First-principles data

Calculations on Ta2Se3 (P21/m, No. 11) ((100) biaxial strain, ε∥ = +2.4%, ε⊥ = 0) with MACE-MPA-0 (machine-learned potential) (remark: without LO-TO splitting) yield a top zone-centre optical mode of 236 cm^-1.
Calculations on GaSbSe4 (P-42c, No. 112) with TPSSh yield a theoretical minimum direct band gap of 2.254 eV.
With DFT (LDA), we obtain for Ba2Sr2Zn (P4/mmm, No. 123) an atomic volume of 47 A^3/atom.
Calculations on Cu2HgSiSTe2Se (Cm) (+1.2% shear strain between [001] and [010]) with r2SCAN+D4 yield an E_strained − E_unstrained of 0.292 meV atom⁻¹ and a tangential stress of 0.324 GPa.
Calculations on CaTi2Pt2 (I4/mmm) (on the lattice of CaZr2Pt2) with HSEsol yield a mean density of states in a window of roughly ±0.2 eV centred on EF of 0.453 states/eV per atom.
Calculations on TiFeCoIn (F-43m) with WC yield a mean density of states in a window of roughly ±0.2 eV centred on EF of 0.330 states/eV per atom and an avg. Fermi velocity vF of 2.085 10⁵ m/s.
With DFT-PBEsol, we obtain for D019 Ti3In (P63/mmc, No. 194) an E_f of -0.2 eV/atom.
Calculations on Al4P2AsSb (Amm2, No. 38) (biaxially strained by -0.75% in the (001) plane) with DFT-HSE06 yield a theoretical Eg of 1.0 eV.
Calculations on AuAl4Si (P4/mmm, No. 123) with DFT-PBEsol yield an elastic constant C33 of 146.3 GPa, an elastic constant C44 of 51.25 GPa, a Voigt-Reuss-Hill Poisson ratio ν_VRH of 0.302, a polycrystalline P-wave velocity of 5.524 km s⁻¹, a polycrystalline shear wave velocity of 2.942 km s⁻¹ and a Debye characteristic temperature from elastic data of 374.2 K.
With PET-MAD-S 1.6 (machine-learned potential), we obtain for HfTa2V3C6 (P4mm, No. 99) an elastic constant C44 of 103.1 GPa, a Voigt-Reuss-Hill Poisson ratio ν_VRH of 0.248, a polycrystalline P-wave velocity of 6.601 km s⁻¹, a polycrystalline shear wave velocity of 3.821 km s⁻¹ and a Debye characteristic temperature from elastic data of 578.1 K.
Calculations on Bi2O2Se (I4/mmm) (at 7.5 GPa) with DFT-r2SCAN yield a unit-cell parameter a of 3.822 angstrom, a c-axis length of 11.87 angstrom, a density ρ of 10.14 g/cm3, a ⟨dNN⟩ of 2.470 angstrom, a shortest Se–neighbor distance in the first coordination shell of 3.196 angstrom and a longest Se bond length in the first coordination shell of 3.822 angstrom. In experiments on Bi2O2Se (I4/mmm) at ambient pressure, a = 3.886, c = 12.207 Å (high-resolution X-ray diffraction).
With LDA+SOC, we obtain for BiCuSeO (P4/nmm, No. 129) (pressurized to 6 GPa) an atomic volume of 16 A^3/atom.
With DFT-PBEsol, we obtain for Ti7AlN2 (Fm-3m, No. 225) a bulk elastic modulus of 174 GPa.
With PET-OMat-S (machine-learned potential), we obtain for InZr6Al (P4/mmm, No. 123) a Hill-averaged shear modulus GH of 46.93 GPa, a Young's modulus (Voigt–Reuss–Hill average) of 120.5 GPa, an elastic constant C11 of 135.9 GPa, an elastic constant C12 of 74.74 GPa, an elastic constant C13 of 71.13 GPa and an elastic constant C33 of 131.5 GPa.
With GW (G₀W₀@HSE06), we obtain for SrH2CdO2Cl2 (P3m1) a theoretical Eg of 5.8 eV.
With DFT-PBEsol, we obtain for MnRuRhGe (F-43m, No. 216) an E_f of -0.3 eV/atom.
With DFT-PBEsol, we obtain for In5GaAsPSb4 (Cm, No. 8) (remark: without LO-TO splitting) a top zone-centre optical mode of 292 cm^-1.
With DFT-HSE06, we obtain for Mg2CdZnTe4 (Pmm2, No. 25) (+1.12% shear deformation between [010] and [100]) a theoretical Eg of 2.4 eV.
Calculations on Zr2N (I41/amd, No. 141) with SevenNet-0 (machine-learned potential) (remark: without LO-TO splitting) yield a top zone-centre optical mode of 421 cm^-1.
Calculations on ScAgTe2 (P-3m1, No. 164) with PET-OMAD-S (machine-learned potential) (remark: without LO-TO splitting) yield a top zone-centre optical mode of 229 cm^-1.
With DFT-PBEsol, we obtain for MgPb3Sn2Te6 (C2/m, No. 12) a min. optical phonon freq. at Γ (imag. as negative) of 28.81 cm^-1.
Calculations on CdAl4As4Se (R3m, No. 160) (at the lattice parameters of CdAl4As4S) with DFT (LDA) yield a theoretical minimum direct band gap of 1.665 eV.
With DFT-r2SCAN, we obtain for MgLa2SiO6 (R-3, No. 148) (remark: without LO-TO splitting) a top zone-centre optical mode of 772 cm^-1.
Calculations on MgZn3S4 (P-43m, No. 215) (biaxially strained by -1.5% in the (001) plane) with evGW0@PBEsol yield a theoretical Eg of 3.7 eV. Experimentally, Zn0.75Mg0.25S (alloy, P63mc) has a band gap of 3.95 eV (film, 300 K, optical transmission).